When a (100)-oriented surface of Ag2PbP2O7 (silver lead diphosphate) (P-1) is calculated with r2SCAN meta-GGA, the surface formation energy is 0.35 J m-2.
We ran derived from the RPA on the spins' coupling (on r2SCAN+U's orbitals) on Ni2Mn3O8 (C2/m) and found that its ΔE_RPA = E(FM) − E(lowest antiparallel order) is 70 meV per magnetic atom.
We ran HSE06 hybrid DFT on ZnBeGe2N4 (I-4) and found that its calculated E_gap is 3.83 eV.
When Na2Sb2(C2O4)F6 (C2/c) is calculated with r2SCAN meta-GGA, the volume is 13.9 Å3/atom. Measurements on Na2Sb2(C2O4)F6 (C2/c) find a volume of 13.81 Å³/atom (diffraction).
We ran r2SCAN meta-GGA on the (112) surface of Mo3Mn3B8 (Pmm2) and found that its surface formation energy is 2.12 J m-2.
We ran r2SCAN meta-GGA on tetragonal TiRh (remark: the magnetic order is undecided) and found that its magnetization M is 0.00 μB/atom.
We ran r2SCAN meta-GGA on a (11-20)-oriented surface of Al2IrO6 (P321) and found that its surface formation energy is 1.44 J m-2.
We ran r2SCAN+rVV10 on AcAg2Bi2 (P4/nmm) and found that its magnetization M is 0.00 μB/atom.
When CdIn4As4Se (R3m) is calculated with r2SCAN+rVV10, the shear modulus G is 25 GPa and the Young modulus is 67 GPa.
We ran a photovoltaic cell's simulation (drift-diffusion, with HSE06's gap and AMSET on r2SCAN+U's bands) on ecandrewsite (zinc metatitanate) and found that its η_cell under solar irradiation is 0 %.
When Sr3AsN (Pm-3m) is calculated with r2SCAN meta-GGA, the ρ is 4.44 g/cm^3, the energy relative to the most stable decomposition products is 28 meV per atom and the cohesive energy is 3.68 eV/atom.
When rutile ruthenium oxide is calculated with r2SCAN meta-GGA, the compression modulus is 264 GPa. As measured, it has a bulk modulus of 270 GPa.
We ran r2SCAN meta-GGA on Mg3Rh4Pb (R-3m) and found that its compression modulus is 139 GPa.
When Ti6SiN4 (P6_3/mmc) is calculated with r2SCAN meta-GGA, the E_form is -1.55 eV/atom.
When Ba4SnS5 (R-3m) is calculated with r2SCAN+rVV10, the ρ is 4.44 g/cm^3, the energy relative to the most stable decomposition products is 66 meV per atom and the cohesive energy is 4.79 eV/atom.
When Cr2GaC MAX phase (P63/mmc) is calculated with DFT (PBEsol), the volume is 10.8 Å3/atom.
When Sc3FeGe3 (C2/m) is calculated with r2SCAN meta-GGA, the volume is 17.9 Å3/atom.
When the (301) surface of Sb2Se2S (Pnma) is calculated with r2SCAN+rVV10, the surface formation energy is 0.25 J m-2.
We ran r2SCAN meta-GGA on Rb2SiS3 (C2/m) and found that its ρ is 2.72 g/cm^3, its energy relative to the most stable decomposition products is -40 meV per atom and its cohesive energy is 3.82 eV/atom.
We ran r2SCAN meta-GGA on LiYO2 (P4/nmm) and found that its E_form is -3.02 eV/atom.
We ran r2SCAN meta-GGA on La5Ag3 (I4/mcm) and found that its calculated E_gap is 0.00 eV.
When a (100)-oriented surface of AgCdInS3 (Cm) is calculated with r2SCAN+rVV10 (remark: may be polar), the surface formation energy is 0.66 J m-2.
We ran r2SCAN meta-GGA on ZnCN2 (zinc carbodiimide) (I-42d) and found that its volume is 13.1 Å3/atom. Experiment gives it a volume of 13.16 Å³/atom (293 K, diffraction).
When YFe4B (P6/mmm) is calculated with r2SCAN meta-GGA, the volume is 13.1 Å3/atom.